First-principles data

crystal; symmetry; case; functional; volume per atom [Å^3/atom]; experiment
Ti4B2SnPb; P2/m; -; MS0; 16.3; -
Zn7Se6Te; R3m; -; Stillinger-Weber (force field); 23.7; -
Pd2GeS6; C2/m; -; rev-vdW-DF2; 19.3; -
rock-salt CdO; -; -; PET-MAD-S 1.6 (machine-learned potential); 13.0; volume = 12.94 Å³/atom (diffraction)
Be8CoIrAl2; P-4m2; at a pressure of 3 GPa; HSE06 hybrid DFT; 8.9; -
C12H4I4O2S4; P-1; at a pressure of 4.5 GPa; DFT-LDA; 13.2; C12H4I4O2S4 (P-1) at ambient pressure: volume = 17.76 Å³/atom (300 K, diffraction)
V6Pb2O; P-3m1; -; PET-MAD-S 1.6 (machine-learned potential); 14.6; -
ordered Ba0.5Sr0.5NiSn; Cm; biaxial ε∥ = +1.5%, (001) plane; DFT (PBEsol); 25.4; -
Cd3Hg2S3Te2; I-4m2; -; r2SCAN meta-GGA; 29.3; -
CuZr; Pm-3m; +1.5% uniaxial strain parallel to [111]; WC; 16.9; -
MoPt4; I4/mmm; -; PET-MAD-S 1.6 (machine-learned potential); 15.3; -
Fe12Co3Ni; Pm-3m; -; SOGGA; 10.9; -
Ca2CoPt3; C2/m; -; r2SCAN meta-GGA; 18.0; -
Sc2VPO8; I-4m2; at 3 GPa; HSE06 hybrid DFT; 10.9; -
MoIr3Si5; P3m1; -; PET-OMat-S (machine-learned potential); 16.0; -
Al6Se5S; P3m1; at a pressure of 2 GPa; r2SCAN+D3(BJ); 23.0; -